Simulation summary

Task: estimate the HSE06 hybrid DFT result for a 2D form of ordered W0.5Mo0.5Te2.
Answer: calculated band gap 1.48 eV

Task: estimate the DFT (PBEsol) result for potassium cuprate(III) (KCuO2) in No. 63 (remark: doubtful).
Answer: calculated band gap 0.82 eV

Task: estimate the PBE0@PBE result for potassium metaarsenite (KAsO2) in No. 57 (biaxially strained by -2% in the (100) plane).
Answer: calculated band gap 5.67 eV

Q: What does HSE06 hybrid DFT give for w-boron nitride in No. 186 (biaxially strained by +1% in the (10-10) plane)?
A: The calculated band gap is 6.55 eV.
Measurements on unstrained BN (hexagonal (h-BN), P63/mmc) find a band gap of 5.8 eV (reflection).

Q: What does HSE06 hybrid DFT give for Y2MgSe4 in P3m1 (at 1.5 GPa)?
A: The calculated band gap is 1.00 eV.

Task: estimate the DFT (PBEsol) result for ordered In0.2Ga0.8P0.4Sb0.6 in No. 160.
Answer: calculated band gap 0.00 eV

Q: What does DFT (PBEsol) give for Lu2ScAlO6 (lutetium scandium aluminum oxide) in No. 146?
A: The calculated band gap is 4.05 eV.

Task: estimate the LDA (VWN) result for MoReS2Se2 in No. 8 (biaxially strained by +1.6% in the (100) plane).
Answer: calculated band gap 0.00 eV

Q: What does GW (G0W0 from PBE) give for CsCl-type CsF in Pm-3m?
A: The calculated band gap is 8.85 eV.
Measurements on CsF (rock salt, Fm-3m) find a band gap of 9.8 eV (mostly low-temperature values).

Q: What does DFT (PBEsol) give for thallium lead triiodide (TlPbI3) in No. 221?
A: The calculated band gap is 1.10 eV.
Experiment gives TlPbI3 (Cmcm) a band gap of 2.25 eV (single crystal).

Task: estimate the GW (G0W0 from LDA) result for ordered Ge0.5Si0.5C in No. 115.
Answer: calculated band gap 2.36 eV

Task: estimate the PBEsol+D3 result for cubic perovskite barium metagermanate (initialized in the C2/m phase).
Answer: calculated band gap 0.00 eV

Task: estimate the GW (G0W0 from PBEsol) result for ordered Ga0.25Al0.75N in No. 156.
Answer: calculated band gap 4.63 eV
Experimentally, Ga0.25Al0.75N (alloy, P63mc) has a band gap of 5.2 eV (film, doped, 295 K, photoluminescence).

Q: What does HSE06@PBE give for strontium zirconium trioxide (SrZrO3) in No. 74 (sheared by +2.4% between the [010] and [001] axes)?
A: The calculated band gap is 5.52 eV.

Q: What does DFT (PBE) give for 4H-strontium manganese trioxide (biaxially strained by -4.5% in the (0001) plane) (remark: not the ground state)?
A: The calculated band gap is 0.46 eV.
Measurements on SrMnO3 (4H hexagonal perovskite, P63/mmc) find a band gap of 2.5 eV (film, UV-Vis transmission).

Q: What does DFT-LDA give for CuGaS2 in R-3m (+1.5% biaxial strain in the (0001) plane)?
A: The calculated band gap is 0.00 eV.
Experiment gives unstrained CuGaS2 (phase not stated) a band gap of 2.4 eV (direct).

Q: What does r2SCAN+rVV10 give for Pb2HgSn2Te5 in P4mm (at 1 GPa)?
A: The calculated band gap is 0.00 eV.

Task: estimate the HSE06 hybrid DFT result for Sr2PbTiO6 (strontium lead titanium oxide) in No. 123.
Answer: calculated band gap 1.37 eV

Q: What does DFT (PBE) give for Mg2GeO4 in P-3m1 (+0.5% biaxial strain in the (0001) plane)?
A: The calculated band gap is 3.32 eV.
When Mg2GeO4 (spinel, Fd-3m) is measured, the optical gap is 5.1 eV (film, spectroscopic ellipsometry).

Task: estimate the HSE06 hybrid DFT result for BAlAsSb in No. 156.
Answer: calculated band gap 1.20 eV

Q: What does DFT (PBE) give for ordered In0.5Ga0.5N in No. 156 (constrained to the InAlN2 lattice)?
A: The calculated band gap is 0.36 eV.
Measurements on In0.5Ga0.5N (alloy, wurtzite, P63mc) find a band gap of 1.75 eV (film, 295 K, optical absorption).

Task: estimate the DFT-LDA result for MoReS3Te in No. 156 (biaxially strained by -1.5% in the (0001) plane).
Answer: calculated band gap 0.00 eV

Task: estimate the PBE+D3(BJ) result for W3MoS5Se3 in Pm.
Answer: calculated band gap 0.82 eV

Q: What does r2SCAN meta-GGA give for HfO2 in C2/m (+1.6% biaxial strain in the (100) plane, other dimensions held)?
A: The calculated band gap is 5.31 eV.
In experiments on HfO2 (phase not stated), the band gap is 6.0 eV (gate dielectric).